DFT results

When monoclinic MoIr5 [C2/m, No. 12] is calculated with PBEsol, the density of states within about 0.2 eV of the Fermi level is 0.722 states/eV per atom.
We ran HISS on a (110)-oriented surface of monoclinic Ti2Ru5Al3 [P2/m, No. 10] (5.5 Å thin film) and found that its density of states within about 0.2 eV of the Fermi level is 0.301 states/eV per atom.
We ran r2SCAN on cubic Ra2SrPtO6 [Fm-3m, No. 225] and found that its density of states within about 0.2 eV of the Fermi level is 1.035 states/eV per atom.
We ran r2SCAN on a (001) surface slab of Rh2B (thickness ≈ 8 Å, Au substituted for the outermost Rh) and found that its density of states within about 0.2 eV of the Fermi level is 0.464 states/eV per atom.
We ran AM05 on the (001) surface of Pd5Al2 [C2/c] (7.1 Å film) and found that its density of states within about 0.2 eV of the Fermi level is 0.363 states/eV per atom.
When a (001)-oriented surface of cubic Mn4GeS8 [F-43m, No. 216] (4.6 Å thin film) is calculated with PBEsol, the density of states within about 0.2 eV of the Fermi level is 0.289 states/eV per atom, the spin polarisation near the Fermi level is -7.50 % and the largest spin moment on one atom is 1.348 μB.
When a (001) film of RuFeIr3 (about 10 Å thick (on the ordered crystal's own axes), with Pt for the outermost Ir) is calculated with PBEsol, the density of states within about 0.2 eV of the Fermi level is 1.197 states/eV per atom, the spin polarisation near the Fermi level is 9.67 % and the largest spin moment on one atom is 2.012 μB.
When tetragonal CaIrFeGe2 [I-4m2, No. 119] is calculated with HSE06, the density of states within about 0.2 eV of the Fermi level is 0.323 states/eV per atom, the spin polarisation near the Fermi level is 24.42 % and the largest spin moment on one atom is 2.576 μB.
We ran r2SCAN on a (001)-oriented surface of monoclinic NiCu6 [C2/m, No. 12] (15.0 Å thin film) and found that its density of states within about 0.2 eV of the Fermi level is 0.397 states/eV per atom.
When a (100)-oriented surface of tetragonal BaAg2GaSn [P4/nmm, No. 129] (4.7 Å thin film) is calculated with r2SCAN, the density of states within about 0.2 eV of the Fermi level is 0.510 states/eV per atom.
When a (10-10)-oriented surface of rhombohedral MgAu4CuAl2 [R-3m, No. 166] (5.1 Å thin film) is calculated with vdW-DF-cx (remark: doubtful: the cells may differ in a second way, such as a distortion that only some of them made, so their differences needn't come from the stated change), the density of states within about 0.2 eV of the Fermi level is 0.325 states/eV per atom.
When orthorhombic PuAl4 [Imma, No. 74] is calculated with LDA (remark: not the ground state), the density of states within about 0.2 eV of the Fermi level is 1.593 states/eV per atom, the spin polarisation near the Fermi level is 74.76 % and the largest spin moment on one atom is 4.787 μB.
In the lab, FeAl (Pm-3m) shows an ordered moment of 0 μB (for Fe). When orthorhombic iron monoaluminide [Imma, No. 74] is calculated with HSE06 (remark: doubtful: the cells may be in different spin or electronic states, so their differences needn't come from the stated change), the density of states within about 0.2 eV of the Fermi level is 0.380 states/eV per atom, the spin polarisation near the Fermi level is -59.07 % and the largest spin moment on one atom is 2.787 μB.
We ran PBEsol on a (10-10)-oriented surface of hexagonal Y3RhAl3Sn2 [P-62m, No. 189] (18.6 Å thin film) and found that its density of states within about 0.2 eV of the Fermi level is 0.407 states/eV per atom.
When a (110)-oriented surface of tetragonal CdSn3Se4 [P4/mmm, No. 123] (11.8 Å thin film) is calculated with PBEsol, the density of states within about 0.2 eV of the Fermi level is 0.046 states/eV per atom.
We ran r2SCAN on a (110)-oriented surface of tetragonal Y5CuGa4 [P4/mmm, No. 123] (7.4 Å thin film) and found that its density of states within about 0.2 eV of the Fermi level is 0.876 states/eV per atom.